According to HSE06@PBE, a freestanding sheet of In2SeS in P-3m1, #164 (3L) (remark: doubtful) has an ionization energy of 6.24 eV.

At the PBE0@PBE level, W2Mo2SSe7 in P3m1, #156 shows a calculated widest gap near the Fermi level of 1.707 eV and a calculated gap between filled and empty levels of 1.707 eV.

According to GGA-PBEsol, Ni3Fe in Pmmn, #59 has a volume of 10.6 Å³/atom. Experimentally, Ni3Fe (Pm-3m) has a volume of 11.14 Å³/atom (diffraction).

According to GGA-PBEsol, Sn2Pb6Se5Te3 in Pm has a lattice constant a of 8.770 Å, a lattice constant b of 4.375 Å, a lattice constant c of 12.43 Å, a density of 7.866 g/cm³, a mean distance to the nearest neighbour of 3.018 Å and a β of the conventional cell of 90.07 °.

According to PBE0@PBE, rock-salt BaS (110) in Fm-3m, #225 (6.8 Å thick film) has a calculated smallest direct gap of 2.898 eV. Experiment gives bulk BaS (NaCl structure, Fm-3m) a smallest direct gap of 3.94 eV (2 K, at X).

At the PBE+D3(BJ) level, wurtzite AlN (10-10) (8.1 Å thick film) (remark: doubtful: it includes the strain energy of another functional's geometry) shows a surface energy of 2.58 J/m2.

At the r2SCAN meta-GGA level, ZrTa2C3 (010) in Immm, #71 (6.8 Å thick film) shows a density of states within about 0.2 eV of the Fermi level of 0.192 states/eV per atom.

At the GGA-PBEsol level, Ti3O2 (10-11) in R-3c, #167 (8.4 Å thick film) shows a surface energy of 1.98 J/m2.

According to GGA-PBEsol, ScGaN2 (11-20) in P3m1, #156 (8.5 Å thick film) has an electron affinity of 2.39 eV.

At the PET-MAD-S 1.6 (machine-learned potential) level, wurtzite HgSe (11-20) (6.5 Å thick film) shows a surface energy of 0.21 J/m2.

At the GGA-PBE level, the (110) surface of HfTiSi4 in F222 (8.4 Å film) shows a density of states within about 0.2 eV of the Fermi level of 0.578 states/eV per atom.

According to GGA-PBEsol, O substituting for N in Zr3CN in R3c (1 in 6) has a substitution energy of -1.94 eV.

At the GGA-PBE level, TiMo2CrB4 in Amm2 shows a lattice constant a of 6.081 Å, a lattice constant b of 3.119 Å and a lattice constant c of 8.332 Å.

According to r2SCAN meta-GGA, AgNiIn in I4mm, #107 has a formation energy of 0.05 eV/atom.

At the GGA-PBE level, Zn3Sn in Pmmn, #59 shows a density of states within about 0.4 eV of the Fermi level of 0.358 states/eV per atom.

According to RPBE, Ge4HfSn2SiO16 in P1 has a mean electron effective mass of 0.61 m_e.